DFT results

compound  space group  case  theory  remark  result  lab value
F_O in a-InGaZnO$_4$  -  oxygen position formerly bound to one gallium (1.82 Å) and two indium atoms (2.10, 2.11 Å)  DFT-r2SCAN  a learned potential made the glass; not checked against measurements; one site in one model; in a larger cell the conduction band may take its electrons; includes a lasting rearrangement of the glass  transition level (-/+) below E$_c$ -1.04 eV  -
gas-phase electron-impact dissociative ionization CrOCl + e⁻ → Cl⁺ + CrO + 2e⁻  -  -  r2SCAN-D4//ωB97X-D3(BJ)  not checked against measurements  thermochemical threshold at 0 K 17.42 eV  -
α-cristobalite SiO$_2$(101) surface with 4.9 single silanols/nm²  -  etch step (*O)Si(OH)3 + H2O(g) → *OH + Si(OH)4(g) (H2O breaking the last Si-O back bond, with a neighbouring group of the surface as the proton's relay; once the site has reacted with 2 H2O), 1.63 nm² surface cell  HSE06-D3(BJ)//r2SCAN+rVV10 with a CCSD(T) cluster correction  r2SCAN+rVV10 missed its lab check on barriers  E$_a$ (from the adsorbed state) 1.80 eV; saddle-point energy relative to the separated-reactant asymptote 1.15 eV; reverse barrier from the adsorbed products 1.50 eV  -
substrate-free Hf$_{0.5}$Zr$_{0.5}$O$_2$ film 12 cation layers thick, cut parallel to the (001) plane of the monoclinic P21/c crystal  -  Hf and Zr ordered on alternating planes, unpassivated  r2SCAN+rVV10  not checked against measurements  mean cation q$_{Bader}$ (cation layer 7 from the higher-E$_{vac}$ face) 2.66 e; mean cation q$_{Bader}$ (cation layer 8 from the higher-E$_{vac}$ face) 2.66 e; mean cation q$_{Bader}$ (cation layer 9 from the higher-E$_{vac}$ face) 2.66 e; mean cation q$_{Bader}$ (cation layer 10 from the higher-E$_{vac}$ face) 2.66 e; mean cation q$_{Bader}$ (cation layer 11 from the higher-E$_{vac}$ face) 2.66 e; mean cation q$_{Bader}$ (cation layer 12 from the higher-E$_{vac}$ face) 2.59 e  -
Si  -  point defect Tl$_\text{Si}$, defect charge -1, carrier-phonon scattering not included  HSE06 (partly with r2SCAN force constants) + T-matrix and Boltzmann transport  the same calculation in r2SCAN missed its lab check on dopants that give free carriers  defect density required to reduce the lattice thermal conductivity by 10% at room temperature 1.2e+18 cm⁻³; defect density required to reduce the lattice thermal conductivity by 50% at room temperature 4.2e+19 cm⁻³  -
gas-phase dissociative ionization e⁻ + LaMeCl2 → LaCl2 + CH3⁺ + 2 e⁻  -  -  PBE0-D3(BJ)//ωB97X-D3(BJ)  not checked against measurements  thermochemical threshold at 0 K 12.70 eV  -
gas-phase dissociative ionization e⁻ + SiI(OMe)2 → Si(OMe)2⁺ + I + 2 e⁻  -  -  PBE0-D3(BJ)//ωB97X-D3(BJ)  not checked against measurements  thermochemical threshold at 0 K 9.96 eV  -
the gas-phase ion-pair formation e⁻ + SiOFBr → SiOF⁺ + Br⁻ + e⁻  -  -  B2GP-PLYP-D3(BJ)//ωB97X-D3(BJ)  not checked against measurements  thermochemical threshold at 0 K 10.42 eV  -
clean Ru(0001)  -  reaction Hf(NEtMe)4 → C12H31HfN4* + H* (by C-H scission; Hf(NEtMe)4 = tetrakis(ethylmethylamido)hafnium) at a full inhibitor layer of acetic acid (bound by AcOH → C2H3O2* + ½ H2; 7.6 per nm²), 1.57 nm² supercell  rev-vdW-DF2//r2SCAN+rVV10  not checked against measurements; from a constrained structure, not a true saddle; the inhibitors move aside, over an unknown barrier  ΔE‡ relative to the separated reactants 3.35 eV; activation barrier relative to the adsorbed state 3.93 eV; TS energy on the inhibited surface relative to that on the uninhibited surface, each at its best site 6.05 eV  -
Mo(C$_6$H$_6$)$_2$ adsorbed on H-precovered Mo(110) with 11.4 H atoms per nm²  -  surface cell area 1.75 nm²  r2SCAN+rVV10//rev-vdW-DF2  the same calculation in rev-vdW-DF2 missed its lab check on clean surfaces  adsorption energy, with more negative values meaning stronger binding -1.92 eV; weakening of adsorption relative to the clean surface (positive if weaker) 0.36 eV  -
oxidation of the SiGe model compound Si(GeH$_3$)(SiH$_3$)(OH)–H at the Si–H bond with HO$_2$⁻ in aqueous solution  -  microsolvated by 3 additional H2O, c(etchant) = 1 mol/L, oxidation in multiple steps  PBE0-D3(BJ)/SMD//B3LYP-D4  this method missed its lab check  free energy of activation ΔG$_{act}$ (25 °C, max. rise from reactants or any prior minimum) 55.1 kJ mol⁻¹; log10 of the pseudo-first-order Eyring rate constant per bond in s⁻¹ at 25 °C and 1 mol/L etchant 3.1  -
gaseous TiCl3(OAc)  -  name: (acetato)trichlorotitanium  PBE0-D3(BJ)//ωB97X-D3(BJ)  not checked against measurements  IE_v 10.83 eV; first adiabatic ionization energy 10.04 eV; E(neutral) − E(anion) with both at the neutral equilibrium geometry 2.11 eV; EA (adiabatic) 2.62 eV; vertical detachment energy of the anion 3.08 eV  -
reaction CH2CH* → CH2C* + H* on Si-terminated ZrSi2(021) (axes c < a < b)  -  -  rev-vdW-DF2  not checked against measurements  ΔE$_{rxn}$ (species adsorbed separately) 0.28 eV  -
loss of H⁻ from SiHCl$_3$ on gas-phase electron attachment to leave neutral SiCl$_3$  -  -  CCSD(T)//ωB97X-D3(BJ)  not checked against measurements  thermochemical threshold at 0 K 3.22 eV  -
a-In–Ga–Zn–O with cation ratio In:Ga:Zn = 1:3:6  -  Ga atom (with a share of the trapped electrons; neighbours O at 1.83, 1.86 and 2.04 Å; nearest metal Ga at 2.41 Å; 1.7 Å from the defect) at an O vacancy holding one H (charge -1; as H on metal; the missing O was bonded to 1 In, 2 Ga and 1 Zn; nearest metals Ga at 1.7 Å, Ga at 1.7 Å, Zn at 1.9 Å, In at 2.6 Å and Ga at 3.2 Å)  r2SCAN ΔSCF  not checked against measurements; a learned potential made the glass; metals trap two of the electrons, and in HSE06 such forms are almost never as stable as charge +1; without the cell's charged background, about 0.2 eV higher per unit of positive charge  Ga 2p BE shift vs. mean Ga BE of the defect-free film -0.62 eV  -
bare TiN(100) slab  -  reaction MoOF4 → MoOF3* + F* at a full inhibitor layer of aniline (bound by aniline → C6H6N* + ½ H2; 4.5 per nm²), less one molecule per cell,, 1.78 nm² supercell  rev-vdW-DF2//r2SCAN+rVV10  not checked against measurements; from a constrained structure, not a true saddle  ΔE‡ relative to the separated reactants -2.88 eV; activation barrier relative to the adsorbed state -0.14 eV; TS energy on the inhibited surface relative to that on the uninhibited surface, each at its best site 0.36 eV  -
Heusler ScPd2Sn  Fm-3m  -  DFT-PBEsol  -  lattice parameter a 6.493 Å  a = 6.509 Å (powder X-ray diffraction)
the gas-phase reaction Cr(hfac)3 + H2O → Cr(OH)(hfac)2 + Hhfac  -  hfac: hexafluoroacetylacetonato  r2SCAN-D4//PBE0-D3(BJ)  not checked against measurements  298 K reaction enthalpy 147.7 kJ mol⁻¹  -
beta-Ga$_2$O$_3$  -  H$_\text{i}$–F$_\text{O}$, most stable configuration of each charge state  DFT-HSE06  not checked against measurements  lowest principal elastic dipole moment at charge 0 (positive sign: defect expands the lattice) 3.2 eV; second-largest principal component of the elastic dipole tensor for charge state 0 (positive if the defect expands the lattice) 8.0 eV; largest principal value of the elastic dipole tensor in charge state 0 (positive for lattice expansion) 12.9 eV  -
a-In–Ga–Zn–O with cation ratio In:Ga:Zn = 5:1:3  -  Zn atom (bonded to 4 O; 3.86 Å from the defect) at interstitial H (charge -1; as H on metal; nearest metals In at 1.8 Å, Zn at 1.9 Å, In at 2.7 Å, Zn at 2.8 Å and Zn at 3.6 Å)  HSE06 on r2SCAN geometries  such values missed their lab check; a learned potential made the glass; usually not the lowest form at this charge  nuclear quadrupole coupling constant C_Q of ⁶⁷Zn 23.9 MHz  -
GeSi3  P-4m2  Hf on Ge's site, an ordered alloy  DFT-HSE06  this method missed its lab check  single stable charge state of the dopant 0.00 e  -
substrate-free HfO$_2$ film 8 cation layers thick, cut parallel to the (110) plane of the monoclinic P21/c crystal  -  surface loading of 1 NH$_3$ for every 38 Å² of each face  r2SCAN+rVV10  not checked against measurements; sensitive to the arrangement of H  absolute vacuum-level difference between the two surfaces 0.00 eV; IP − IP_bare (each from the bulk valence band edge and averaged over both faces) -1.33 eV  -
reaction AlH(N(CH3)2)2* → AlH(N(CH3)2)* + N(CH3)2* on Al/Co-terminated CoAl(110)  -  -  harmonic transition-state theory on r2SCAN+rVV10//rev-vdW-DF2  the same calculation in rev-vdW-DF2 missed its lab check on barriers; the slab's lower magnetic state isn't used  log10(k$_1$/s⁻¹), forward step, T = 200 °C 8.6; log10(k$_1$/s⁻¹), forward step, T = 300 °C 9.5; log10(k$_1$/s⁻¹), forward step, T = 400 °C 10.2; log₁₀(k_−1/s⁻¹), reverse step, per site with θ = 1 for each reacting adsorbate, T = 300 °C 8.1; log10 of the reaction probability per incident gas molecule at 300 °C 0.0  -
2-atom Ir cluster on bare NiSi(010), in the setting Pnma, whose b is the shortest axis  -  best structure found, including reacted configurations  r2SCAN+rVV10  this method missed its lab check; may include a change of the surface itself; it reacts with the surface, and a lower structure may well be missing; the thin slab distorts; the surface is metastable, as it has a lower form  average adatom–adatom binding energy per atom of the cluster, isolated-adatom reference (positive = attractive) -0.07 eV; E/atom above the bulk metal -0.61 eV; E$_{bind}$ per atom, free-atom reference (positive = stable) 8.19 eV  -
polar orthorhombic (Pca21) HfO2 with Y on 12.5% of the cation sites and compensating vacancies on 3.12% of the O sites, with the dopants filling adjacent cation planes in turn, normal to the polar phase's c axis  -  stress-free, Hf28Y4O62 cell  DFT (LDA)  not checked against measurements; a more distorted form of the stress-free polar phase is lower  lattice parameter a 5.181 Å; lattice parameter b 5.024 Å; lattice constant c 5.049 Å  -
4H-SiC  -  P$_\text{C}$–F$_\text{C}$, 4H polytype, 0 charge state, C site with 4 Si neighbors at 1.89 Å  DFT-r2SCAN  such values missed their lab check; the frozen core may make Si's shifts 10 to 20% too large  Si 2p E$_B$(defective) − E$_B$(pristine) in the initial-state picture for an atom 3.6 Å from the defect centre 0.05 eV  -
transition state in the aqueous cleavage of the Hf-O bond of Hf(OH)3-OHf(OH)3 (a cluster model of HfO2) by acid hydrolysis with H3O⁺  -  3 further explicit waters, etchant at 1 mol/L, hydrolysis; at this point: Hf-O breaks  B3LYP-D4/C-PCM  -  Hf(central)–O(leaving) bond length 3.114 Å; magnitude of the imaginary frequency ν‡ 74 1/cm  -
[In(C$_3$H$_2$O$_4$)(H$_2$O)$_4$]⁺ cation in water  -  octahedral, singlet, ligand bound by 2 carboxyl O; ligand, in any protonation state: malonate  ωB97M-V/SMD//B3LYP-D4 with no outer waters  -  E$_{HOMO}$ -10.126 eV; LUMO energy (may be a diffuse state) 0.076 eV; ΔE$_{solv}$ (continuum model) -554.2 kJ mol⁻¹; molecular dipole moment referenced to the center of mass 23.46 D  -
α-AuTi  -  -  RPBE + Boltzmann transport with electron-phonon scattering  the same calculation in r2SCAN missed its lab check  ρ$_{ph}$ along the a axis at 295 K 13.8 μΩ·cm; electrical resistivity due to phonon scattering at 295 K, current along c 33.8 μΩ·cm; resistivity due to phonon scattering at T = 295 K (1/σ$_{avg}$, with σ averaged over directions) 17.1 μΩ·cm; electron mean free path λ at 295 K, from the ρλ product and the phonon-limited resistivity 8.44 nm  -
Ga in place of one Si atom 1.5 Å below the Si-terminated CoSi2(111) surface  -  -  rev-vdW-DF2  -  vertical position of Ga above the clean surface's outermost atoms -1.45 Å; Ga displacement from the ideal lattice site 0.01 Å; shortest Ga–Co distance 2.37 Å; shortest Ga–Si distance 2.66 Å; Ga Bader charge 0.42 e; largest shift in a host atom's position 0.07 Å  -
gas-phase reaction LaF3 + H2O → LaF2(OH) + HF  -  -  CCSD(T)//PBE0-D3(BJ)  not checked against measurements  298 K reaction enthalpy 55.7 kJ mol⁻¹  -
AlRu  #221  Li diffusion via vacancies, replacing aluminum, with an aluminum-site vacancy as its partner  PBEsol on r2SCAN geometries  the same calculation in r2SCAN missed its lab check; a structure wasn't relaxed in its final electronic state; an upper bound; the vacancy wasn't relaxed in its final electronic state  diffusion activation energy at constant vacancy concentration 2.92 eV  -